First-principles data

DFT (r2SCAN) run on Sc4HfN5 (space group I4/mmm), (001) surface (remark: on the first side of (001), next to N and Sc) finished: r2SCAN E_act for surface dissociation of H2 (gas-phase initial state) = 0.524 eV, r2SCAN activation energy for dissociation of adsorbed H2 = 0.61 eV, r²SCAN transition state energy for dissociative chemisorption of H2 = 0.52 eV, DFT-r2SCAN energy of side-by-side H2 dissociation products = 0.41 eV
derived from a search for surface states (r2SCAN) run on Sr2CdSbP (space group Cmc21) finished: semilocal E_g(surface)/E_g(bulk) = 100 %
DFT (r2SCAN) run on LiCu3 (space group I4/mmm), (100) surface finished: E_surf = 1.29 J/m2
DFT (r2SCAN) run on AlB2-type CaSi2 finished: calculated band gap E_g = 0.00 eV [observed: CaSi2 (6-layer polytype, R-3m): band gap = 0 eV (metallic, no gap)]
DFT (r2SCAN) run on cubic Pd1 Zn3 (space group Pm-3m) finished: magnetic moment = 0.00 μB per atom
DFT (r2SCAN) run on triclinic Fe1 N2 Sr2 (space group P-1), neutral nitrogen monovacancy (VN), in the nitrogen-rich limit finished: formation energy = 2.30 eV
hybrid DFT (HSE06) run on orthorhombic Cd2 S1 Te1 (space group Pmc2_1) finished: calculated minimum direct energy gap = 1.53 eV
r2SCAN+U+rVV10 run on monoclinic ZnMoO4 finished: magnetic moment = 0.00 μB per atom